Calculated properties

G0W0 with spin-orbit coupling gives Pb$_{2}$MgF$_{6}$ (Fmm2, #42) a theoretical band gap of 7.14 eV.
Experiment gives MgSiP2 (I-42d) a band gap of 2.2 eV. an optimally tuned hybrid predicts that chalcopyrite magnesium silicon phosphide has a theoretical band gap of 2.22 eV.